Calculated properties

| Formula | Space group | System | measured | Method | Remark | Result |
|---|---|---|---|---|---|---|
| LiMnAsO<sub>4</sub> (lithium manganese arsenate) | I-4, tetragonal | uniaxial ε_[001] = +1.6%, ε<sub>⊥</sub> = 0 | - | DFT-PBE | - | m<sub>e</sub>* 0.46 m₀ |
| SnSe (tin selenide) | - | ultrathin sheet, under an in-plane biaxial strain of -1% | - | PW91 | - | theoretical minimum direct energy gap 0.930 eV |
| GaB<sub>5</sub>N<sub>4</sub>P<sub>2</sub> | Amm2, orthorhombic | - | - | r2SCAN+D3(BJ) | doubtful: it includes the strain energy of another functional's geometry | E<sub>form</sub> -0.33 eV per atom |
| ordered In<sub>0.5</sub>Ga<sub>0.5</sub>N | P-4m2, tetragonal | - | In0.5Ga0.5N (alloy, wurtzite, P63mc): band gap 1.75 eV (film, 295 K, optical absorption) | DFT-PBE | - | theoretical energy band gap 0.19 eV |
| Zr5Al2C3 | R-3m | - | - | PET-MAD-S 1.6 (machine-learned potential) | - | E<sub>form</sub> -0.84 eV per atom |
| L12 Pt<sub>3</sub>Zn | Pm-3m, cubic | uniaxially strained by +1% along [001] | - | DFT-PBEsol | doubtful | average electron speed at the Fermi level 4.068 10⁵ m/s |
| Cd<sub>6</sub>S<sub>3</sub>Se<sub>2</sub>Te | Cm, monoclinic | uniaxial ε_[001] = -1.5%, ε<sub>⊥</sub> = 0 | - | DFT-PBEsol | - | E(ε) − E(0) 1.763 meV/atom; uniaxial stress σ (positive in tension) -1.105 GPa |
| NbS<sub>2</sub> (niobium disulfide) | - | ultrathin sheet | - | DFT-PBEsol | - | E<sub>vac</sub> − E<sub>F</sub> 6.12 eV |
| Li<sub>6</sub>S<sub>2</sub>HI | C2, monoclinic | -1.5% (001) biaxial strain | - | DFT-PBEsol | - | a-axis length 6.564 Å; lattice parameter b 5.943 Å; lattice constant c 9.171 Å; mass per unit volume 2.181 g/cm3; average nearest-neighbor distance 2.190 Å; shortest H–neighbor distance in the first coordination shell 1.829 Å |
| MnFe | Pm-3m, cubic | - | - | DFT-PBEsol | - | Θ<sub>D</sub> (elastic) 545.9 K |
| Hg<sub>4</sub>As<sub>2</sub>S | P4/mmm, tetragonal | - | - | PET-OMat-S (machine-learned potential) | without LO-TO splitting | highest optical phonon frequency at Γ 206 cm⁻¹ |
| FeCoPt<sub>3</sub>Ni<sub>3</sub> | Pmm2, orthorhombic | - | - | DFT-PBE | - | mass per unit volume 13.97 g/cm3; average nearest-neighbor distance 2.605 Å; a-axis length 3.779 Å; lattice parameter b 3.782 Å; lattice constant c 7.286 Å; ⟨d<sub>NN</sub>⟩ (Fe site, 12-fold coordination) 2.644 Å |
| Fe2NiPtB4 | Pm | -1% biaxial strain in the (001) plane | - | DFT-PBEsol | - | net spin moment 0.06 μB/atom |
| Sr2NH | R-3m | - | - | DFT-PBE | - | atomic volume 20.1 Å³ per atom |
| AlYSc<sub>2</sub>O<sub>6</sub> | P4/mmm, tetragonal | - | - | DFT-PBE | - | atomic volume 13.1 Å³ per atom |
| trigonal antimony triiodide | - | - | a = 7.48 Å (BiI3 type), density 4.917 g/cm³ (hexagonal, 290 K) | PBE+D3(BJ) | - | a-axis length 7.387 Å; lattice constant c 20.47 Å; mass per unit volume 5.175 g/cm3; average nearest-neighbor distance 3.017 Å; shortest Sb–neighbor distance in the first coordination shell 3.017 Å; distance from antimony to the furthest atom in its first coordination sphere 3.049 Å |
| Ni6AuCu2Sn3 | Immm | -2% biaxial strain in the (100) plane | - | DFT-PBEsol | - | distance from copper to the furthest atom in its first coordination sphere 2.867 Å; relative change in the (100) interplanar spacing 2.126 % |
| ordered Na<sub>0.8</sub>Li<sub>0.2</sub>F | I4/mmm, tetragonal | +2% (001) biaxial strain | - | DFT-PBE | - | E(ε) − E(0) 2.821 meV/atom; average in-plane stress (tensile positive) 1.758 GPa |
| alpha-NaFeO2-type sodium indate | - | with the lattice vectors of CuInO<sub>2</sub> | - | DFT-PBE | without LO-TO splitting | highest optical phonon frequency at Γ 727 cm⁻¹ |
| rock-salt VN | Fm-3m | - | formation enthalpy -217.1 kJ/mol (cubic, 298 K) | DFT-PBEsol | doubtful: it includes the strain energy of another functional's geometry | E<sub>form</sub> -1.20 eV per atom |
| Ti<sub>3</sub>C<sub>2</sub>Si MAX phase | - | - | - | DFT-PBE | - | N(E) within ~0.4 eV of E<sub>F</sub> 0.305 states/eV per atom |
| ordered Zr<sub>0.5</sub>Ti<sub>0.5</sub>O<sub>2</sub> | I-4m2, tetragonal | - | ZrTiO4 (Pbcn): formation enthalpy -2024.1 kJ/mol (298 K) | DFT-PBEsol | - | E<sub>form</sub> -3.31 eV per atom |
| ordered GaTe<sub>0.25</sub>Se<sub>0.75</sub> | P3m1, trigonal | +2.25% [1-100]/[0001] shear strain | - | DFT (LDA) | doubtful: the gap is so narrow that the bands may be inverted | m<sub>e</sub>* 0.06 m₀ |
| PtAs2 | Pa-3 | - | - | DFT-PBE | without LO-TO splitting | highest optical phonon frequency at Γ 271 cm⁻¹ |